First-principles data

- SnGeSi2O8 (Pm), 1 + 1 superlattice: HSE06@PBE calculated energy band gap 4.22 eV
- BiSbTe₃, two-dimensional structure, double layer, interlayer rotation 180°, Te–Te eclipsed across the interface: LDA ionization potential (IP) 5.19 eV
- MoTe2, sheet, two layers, turned 180°, Te over a hollow: LDA ionization potential (IP) 5.08 eV
- Mg2RbAgF6 (P4/mmm), 1 + 1 superlattice: PBEsol electron effective mass 0.60 mₑ
- Mg₃S₂Se (P3̄m1, no. 164): PBE hole effective mass mh* harmonically averaged over directions 0.457 mₑ
- zinc-blende GaP: GFN1-xTB (tight binding) V/N 22.5 Å3/atom [experiment: volume = 20.24 Å³/atom (diffraction)]
- WSSe (Cm, no. 8): GFN1-xTB (tight binding) V/N 17.8 Å3/atom
- Cs₂PtC₂ (P3̄m1, no. 164): PET-OMAD-S (machine-learned potential) ΔEf -0.05 eV per atom
- BaAgBi (P6₃/mmc, no. 194): PET-OMAD-S (machine-learned potential) bulk modulus K 36 GPa
- ZrS₂, two-dimensional structure: r2SCAN (remark: doubtful: it includes the strain energy of another functional's geometry) ΔEf -1.79 eV per atom
- InSe, sheet, two layers, turned 180°, Se over a hollow: HSE06 calculated smallest valence-to-conduction band gap at the same k-point 1.785 eV
- Pb₂FeSe₂Te (P3m1, no. 156): PET-OMat-S (machine-learned potential) ΔEf -0.23 eV per atom
- Bi₂Te₃, two-dimensional structure, bilayer, 0° twist, Te atop Bi: r²SCAN+D3(BJ) ionization potential (IP) 5.18 eV
- ordered TiMo₀.₅W₀.₅C (P3m1, no. 156), SL with (m, n) = (1, 1): BLYP (remark: doubtful: it includes the strain energy of another functional's geometry) ΔEf -0.50 eV per atom
- Ga2TeSe, sheet, two layers, parallel, Se over Te: PBE+D3 (remark: doubtful) E_vac − E_CBM 3.61 eV
- In₂GaSe₄, two-dimensional structure: PBE+D3(BJ) ΔEf -0.40 eV per atom
- PbSe, two-dimensional structure, two monolayers stacked with a 180° twist, lead over hollow sites: HSE06 calculated smallest valence-to-conduction band gap at the same k-point 0.969 eV
- WS2 (P63/mmc): PBE+D3(BJ) hole effective mass mh* harmonically averaged over directions 0.632 mₑ [experiment: WS2 (single-layer 2H, P63/mmc): hole mass = 0.45 m_e (monolayer, doped, 85 K, ARPES)]
- TiReS₂TeSe (P3m1, no. 156), SL with (m, n) = (2, 2): rev-vdW-DF2 density of electronic states g(E) within roughly 0.4 eV on either side of the Fermi level 0.770 states/eV per atom
- GaSb, two-dimensional structure: rev-vdW-DF2 calculated energy band gap 0.00 eV
- Nb2SSeTe2 (P3m1): r2SCAN (remark: doubtful) density of electronic states g(E) within roughly 0.4 eV on either side of the Fermi level 0.725 states/eV per atom
- Ti₂Te₂P, two-dimensional structure: r²SCAN+D3(BJ) ΔEf -0.99 eV per atom
- TcNi (P4/mmm), 1 + 1 superlattice: PBE density ρ 10.33 g cm⁻³, average nearest-neighbor distance 2.566 Å, lattice constant a 2.566 Å, lattice parameter c 3.825 Å, average distance d_avg from Tc to the 12 nearest atoms 2.613 Å, average distance d_avg from Ni to the 12 nearest atoms 2.613 Å
- RbAu₃PBr (P3m1, no. 156): PBEsol ΔEf -0.29 eV per atom